Crystal  Symmetry  System  Theory  Remark  V/N [A^3/atom]  measured
hexagonal LaIn$_{2}$  P6/mmm  -  DFT-PBEsol  -  27  -
rhombohedral Pd$_{4}$Ni  R$\bar{3}$m  ↑↓↑↓ spin stacking of (0001) planes  DFT-PBEsol  -  14  -
cubic CSe$_{2}$ (carbon diselenide)  Pa$\bar{3}$  P = 2 GPa  DFT (LDA)  -  23  -
tetragonal Sr$_{2}$IrPt$_{3}$In$_{4}$  P$\bar{4}$m2  -  DFT-r2SCAN  -  23  -
tetragonal UCo$_{5}$Si$_{3}$  P4/mmm  -  DFT-r2SCAN  doubtful: it relaxed to a cell whose proportions differ from the given one's by over 8%  13  -
monoclinic Pt$_{3}$AgAu  Cm  chemically ordered, R3m  DFT-r2SCAN  -  16  -
CH7N7O4  Pc  at 1.5 GPa  r²SCAN+D3(BJ)  -  8  CH7N7O4 (Pc) at ambient pressure: volume = 9.59 Å³/atom (293 K, diffraction)
monoclinic La$_{3}$Ru$_{2}$Al$_{3}$  C2/m  -  PET-OMat-S (machine-learned potential)  -  24  -
monoclinic Ba$_{2}$Ni$_{3}$O$_{8}$  C2/m  -  DFT-HSE06  -  13  -
tetragonal ordered TiFeRhAl$_{0.5}$Ga$_{0.5}$  P$\bar{4}$m2  -  DFT-HSE06  -  13  -
rhombohedral HfZr$_{6}$N$_{7}$  R$\bar{3}$m  P = 6 GPa  PET-OMat-S (machine-learned potential)  -  12  -
BeCu2I4  I-42m  -  DFT-r2SCAN  -  30  -
Zr3PtNiAgAl3  P-6  -  DFT-r2SCAN  -  17  -
trigonal Sc$_{3}$Ni$_{2}$Cu  P$\bar{3}$m1  (0001) biaxial strain, ε = -0.8%  DFT-PBEsol  -  16  -
triclinic C$_{20}$H$_{16}$  P$\bar{1}$  P = 1.5 GPa  r²SCAN+D3(BJ)  doubtful: the cell isn't fully relaxed  8  C20H16 (P-1) at ambient pressure: volume = 9.36 Å³/atom (143 K, diffraction)
triclinic C$_{3}$H$_{6}$N$_{10}$O$_{3}$  P1  -  HSE06+D3(BJ)  -  9  volume = 9.53 Å³/atom (296 K, diffraction)
tetragonal Be$_{12}$Ti  -  -  DFT-r2SCAN  -  9  -
orthorhombic MnZn$_{3}$Te$_{2}$Se$_{2}$  Cmm2  -  DFT-HSE06  not the ground state  27  -
La4PtNi2Pd  Pmm2  -  PET-OMat-S (machine-learned potential)  -  24  -
HfRuSi  Pnma  -  BEEF-vdW  -  16  -
orthorhombic Ti$_{2}$Ag  Fmmm  -  SevenNet-l3i5 (machine-learned potential)  -  17  -
WSBr4  P-1  at 1 GPa  HSE06+D3  -  29  WSBr4 (P21/c) at ambient pressure: volume = 29.21 Å³/atom (diffraction)
trigonal NbZr$_{3}$Se$_{6}$Te$_{2}$  P3m1  -  rev-vdW-DF2  -  26  -
tetragonal LaSc$_{3}$Co$_{4}$Ge$_{2}$Si$_{2}$  I4mm  (001) biaxial strain, ε = -3%  DFT-PBEsol  -  16  -
trigonal VMo$_{2}$TaO$_{8}$  P3m1  -  rev-vdW-DF2  -  11  -
tetragonal NaLiBeGeSe$_{4}$  I$\bar{4}$  ε_[001] = +1%, uniaxial  PET-MAD-S 1.6 (machine-learned potential)  -  23  -
orthorhombic IrCr$_{2}$SbO$_{8}$  Cmmm  ε_[001] = +1.5%, uniaxial  CHGNet 0.3.0 (machine-learned potential)  -  11  -
monoclinic C$_{2}$H$_{5}$Cl  P2$_{1}$/c  P = 1 GPa  rVV10  -  9  C2H5Cl (P21/c) at ambient pressure: volume = 10.85 Å³/atom (100 K, diffraction)
ZnO  Pm-3m  -  rigid-ion Morse (force field)  -  9  ZnO (P63mc): volume = 11.90 Å³/atom (298 K, diffraction)
monoclinic C$_{18}$H$_{10}$Cl$_{2}$N$_{2}$O$_{4}$  P2$_{1}$/c  P = 6 GPa  r²SCAN+D3(BJ)  -  8  C18H10Cl2N2O4 (P21/c) at ambient pressure: volume = 10.73 Å³/atom (300 K, diffraction)
orthorhombic Ti$_{2}$W$_{10}$Al$_{3}$Cu  Fmm2  (001) biaxial strain, ε = +4.5%  EAM (force field)  -  18  -
Al2STe2  Imm2  -  optB88-vdW  -  30  -